Computed values

ErOCl in R-3m, temperature: 300 / Boltzmann equation in r2SCAN+rVV10 / κ<sub>l</sub>,avg (300 K, phonon BTE, r2SCAN): 13.51 W/m·K / r2SCAN BTE phonon thermal conductivity κ<sub>ph</sub> in the direction of poorest heat conduction at 300 K: 1.41 W/m·K / r2SCAN+rVV10 anisotropy ratio (max/min) of the lattice thermal conductivity at 300 K: 13.9 / mean relative phonon linewidth at 300 K (dispersion-corrected r2SCAN): 1.0 % / ratio of coherence conductivity κ<sub>c</sub> to total lattice thermal conductivity κ<sub>L</sub> at 300 K (BTE with the r2SCAN functional): 0.0 %
WTeO5 in Cc / r2SCAN+rVV10 / D<sub>calc</sub>: 6.78 g cm⁻³ / ΔE vs. competing phases: 48 meV atom⁻¹ / atomization energy per atom: 5.36 eV/atom
calcium metagermanate in R-3, rhombohedral / hybrid DFT (HSE06) / net magnetic moment μ: 0.00 μB per atom
CsCON in R3c, rhombohedral, no spin / DFT (r2SCAN) / volume: 19.8 A^3/atom
Na<sub>2</sub>SiO<sub>6</sub> in P321, trigonal / hybrid DFT (HSE06) / calculated lowest direct bandgap: 4.69 eV / D<sub>calc</sub>: 2.57 g cm⁻³
LiSc2O3 in C2/m / DFT (r2SCAN) / net magnetic moment μ: 0.00 μB per atom
Lu3Pd3SbAs2 in P-62m / DFT-PBEsol / formation energy from the elements: -1.13 eV/atom
Cs3LaOBr4 in Immm / DFT (r2SCAN) / volume: 35.3 A^3/atom
Bi2S3 in R-3m / r2SCAN+rVV10 / ε<sub>s</sub>: 54.3; vs lab value: Bi2S3 (Pnma): static permittivity 100 (single crystal)
Cs2Na2H3F in P4/nmm / hybrid DFT (HSE06) / calculated bandgap energy: 3.82 eV
V<sub>2</sub>NaCsO<sub>6</sub> in C2/c, monoclinic / DFT (r2SCAN) / formation energy from the elements: -2.52 eV/atom
BeV<sub>5</sub>B<sub>3</sub>P<sub>3</sub> in P3m1, trigonal / a learned potential, on a structure that the potential relaxed and DFT didn't / mean atomic volume of the structure optimised with a machine-learned potential and not with DFT: 10.63 A^3/atom / formation energy from a machine-learning potential on its own relaxed structure without DFT relaxation: -0.725 eV/atom / MLIP energy above competing phases (MLIP-relaxed structure, no DFT relaxation): 43 meV atom⁻¹
YTh3C3O in Pm-3m / DFT (r2SCAN) / volume: 18.0 A^3/atom
Heusler AlHfCu<sub>2</sub> in Fm-3m, cubic / DFT (r2SCAN) / volume: 14.6 A^3/atom
Sr4Sb4I3 in I4/mmm / DFT (r2SCAN) / flat-surface absorptance averaged over the solar spectrum: 46 % / localised surface plasmon Q factor (−ε<sub>1</sub>/ε<sub>2</sub>) for 633 nm light: 0.13 / reflectivity at 633 nm: 55 % / visible light transmittance of a film 10 nm thick: 74 %
AuOCl in P21/c / r2SCAN+D4 / volume: 19.6 A^3/atom; vs lab value: AuOCl (R-3): volume 18.98 Å³/atom (diffraction)